{"formula": "Au1 La1 O1 (101) surface", "sg": "P4/nmm", "case": "14.1 Å thin film", "xc": "HSE12s", "calculated lowest direct bandgap [eV]": 0.858}
{"formula": "Cl1 O2 Sb1 Sr1 (010) surface", "sg": "P2₁/m", "case": "6.2 Å thin film", "xc": "HSEsol", "calculated lowest direct bandgap [eV]": 4.488}
{"formula": "Ca1 Cl1 S1 Tl1", "sg": "R3m", "case": "isolated sheet, 1-layer", "xc": "hybrid DFT (HSE06)", "calculated lowest direct bandgap [eV]": 3.998, "direction-averaged hole mass m_h (harmonic mean) [m_e]": 5.549}
{"formula": "K2PdF3Br", "sg": "Amm2", "case": "(010) surface, 9.9 Å film", "xc": "DFT (r2SCAN)", "calculated lowest direct bandgap [eV]": 1.511}
{"formula": "Ba1 Cu2 Hf1 Se4 (001) surface", "sg": "I222", "case": "8.5 Å thin film", "xc": "HISS", "calculated lowest direct bandgap [eV]": 3.447}
{"formula": "H1 O1 S1 Y1 (010) surface", "sg": "P2₁/m", "case": "5.8 Å thin film", "xc": "r2SCAN+D3(BJ)-ATM", "calculated lowest direct bandgap [eV]": 3.184}
{"formula": "Ru1 Sb2 Sr1 (100) surface", "sg": "P4/nmm", "case": "4.4 Å thin film", "xc": "r2SCAN+D3(BJ)-ATM", "calculated lowest direct bandgap [eV]": 0.489}
{"formula": "PbO", "sg": "P63mc", "case": "sheet, 4 layers", "xc": "DFT (r2SCAN)", "calculated lowest direct bandgap [eV]": 2.122, "expt.": "bulk PbO (P4/nmm): smallest direct gap 2.84 eV (300 K, optical absorption)"}
{"formula": "Bi3 Ga1 O6 (001) surface", "sg": "P2₁/c", "case": "4.1 Å thin film", "xc": "HISS+SOC", "remark": "doubtful: the cell's symmetry or starting geometry may have kept it from a lower structure", "calculated lowest direct bandgap [eV]": 2.680}
{"formula": "Hg1 O2 Rb2", "sg": "I4/mmm", "xc": "r2SCAN+D4", "calculated lowest direct bandgap [eV]": 2.640}
{"formula": "KLiO", "sg": "Cmce", "case": "(010) surface, 9.5 Å film", "xc": "GAM", "calculated lowest direct bandgap [eV]": 1.528}
{"formula": "SrGe2I6", "sg": "C2/m", "case": "sheet, 2 layers", "xc": "hybrid DFT (HSE06)", "calculated lowest direct bandgap [eV]": 3.135}
{"formula": "Rh1 S1 Sb1", "sg": "P2₁3", "xc": "hybrid DFT (HSE06)", "calculated lowest direct bandgap [eV]": 1.875}
{"formula": "At1 P1 Zn2 (110) surface", "sg": "I-42d", "case": "6.3 Å thin film", "xc": "HSE12", "calculated lowest direct bandgap [eV]": 3.230}
{"formula": "Ge1 O8 Sr1 V2", "sg": "C2/m", "xc": "DFT (LDA)", "calculated lowest direct bandgap [eV]": 3.383}
{"formula": "ullmannite-type IrSbS (001) surface", "case": "12.1 Å thin film", "xc": "HISS", "calculated lowest direct bandgap [eV]": 1.390}
{"formula": "Ba2 H1 P1 Pd1 (010) surface", "sg": "P2₁/m", "case": "8.8 Å thin film", "xc": "hybrid DFT (HSE06)", "calculated lowest direct bandgap [eV]": 1.620}
{"formula": "Bi3InSe6", "sg": "Cmc21", "xc": "HSE12s", "calculated lowest direct bandgap [eV]": 1.410}
{"formula": "Cd3 Mg1 S3 Se1 (010) surface", "sg": "Cm", "case": "8.3 Å thin film", "xc": "DFT-PBEsol", "calculated lowest direct bandgap [eV]": 1.929}
{"formula": "Ag4 O5 Te1 (001) surface", "sg": "I4/m", "case": "7.8 Å thin film", "xc": "DFT-PBEsol", "remark": "doubtful: the gap is so narrow that the bands may be crossed or inverted", "calculated lowest direct bandgap [eV]": 0.114}
{"formula": "Na2TlPO4", "sg": "I-42m", "case": "(100) surface, 5.6 Å film", "xc": "HISS+SOC", "calculated lowest direct bandgap [eV]": 4.882}
{"formula": "Hg1 S2 Zn1 (010) surface", "sg": "Pmc2₁", "case": "13.8 Å thin film", "xc": "hybrid DFT (HSE06)", "calculated lowest direct bandgap [eV]": 1.966}
{"formula": "calcium dioxide", "case": "film with its surfaces parallel to the (001) planes, thickness: approx. 14 Å", "xc": "hybrid DFT (HSE06)", "calculated lowest direct bandgap [eV]": 4.140}
{"formula": "Cs2PdTeO6", "sg": "P-3m1", "xc": "HSE12s", "calculated lowest direct bandgap [eV]": 4.334}
{"formula": "strontium metavanadate (010) surface", "sg": "C2/m", "case": "5.4 Å thin film", "xc": "DFT-PBEsol", "calculated lowest direct bandgap [eV]": 2.332}
{"formula": "Be2 Se3 Zn1", "sg": "Cc", "xc": "hybrid DFT (HSE06)", "calculated lowest direct bandgap [eV]": 3.856}
{"formula": "Au1 O6 Sc3 (100) surface", "sg": "P-1", "case": "6.4 Å thin film", "xc": "N12-SX", "calculated lowest direct bandgap [eV]": 4.131}
{"formula": "MgSbSe2I", "sg": "C2/m", "case": "(010) surface, 6.1 Å film", "xc": "hybrid DFT (HSE06)", "calculated lowest direct bandgap [eV]": 1.193}
{"formula": "In1 O3 Sb1", "sg": "R3m", "xc": "DFT (r2SCAN)", "calculated lowest direct bandgap [eV]": 4.142}
{"formula": "In2Al2AsSb3", "sg": "P3m1", "case": "(11-20) surface, 11.0 Å film", "xc": "DFT (LDA)", "calculated lowest direct bandgap [eV]": 0.806}
{"formula": "Ag2 F8 Pd1 Sn1", "sg": "P-1", "xc": "HSEsol", "calculated lowest direct bandgap [eV]": 2.753}
{"formula": "Ca1 Ga2 N4 Si1 (100) surface", "sg": "I-42m", "case": "4.9 Å thin film", "xc": "HISS+SOC", "calculated lowest direct bandgap [eV]": 1.732}